1. Zr₃TiN₂ [Amm2]: PET-MAD-S 1.6 (machine-learned potential) highest zone-centre vibration of the computed cell 543.0 cm⁻¹, energy of mixing from Zr2N and Ti2N in the Pnnm structure 37.32 meV/atom
2. Ti₄CuAl₃ [P3m1]: EAM (force field) lowest optical phonon at the zone centre (negative if imaginary) 33.87 cm⁻¹
3. Sn3Ge2Te10 [P-3m1]: r2SCAN+rVV10 (remark: doubtful: it relaxed to a cell whose proportions differ from the given one's by over 8%) energy of formation -0.07 eV per atom
4. RhIr2Al3 [P4/mmm]: PET-OMat-S (machine-learned potential) shear modulus (Hill average) 101.7 GPa, Young's modulus (Hill average) 263.5 GPa, elastic constant C11 323.8 GPa, elastic constant C12 160.0 GPa, elastic constant C13 162.3 GPa, elastic constant C33 313.6 GPa
5. YTaAs [I4/mmm]: HSE06 (remark: doubtful: the k-mesh, or the interpolation on it, may be too coarse) density of states within about 0.2 eV of the Fermi level 0.498 states/eV per atom
6. Cs₃RbCu₂As₂ [Pm]: r2SCAN+D3(BJ) (remark: doubtful) mean electronic relative permittivity 6.116, long-wavelength refractive index (mean over directions) 2.473
7. BeS [P-3m1]: LDA theoretical band gap 3.45 eV [expt.: BeS (F-43m): band gap 5.5 eV]
8. ZnAl2Se4 [P-42m], +1.5% uniaxial strain along [110]: r2SCAN+rVV10 volume 23.7 Å³ per atom [expt.: unstrained ZnAl2Se4 (I-4): volume 23.58 Å³/atom (diffraction)]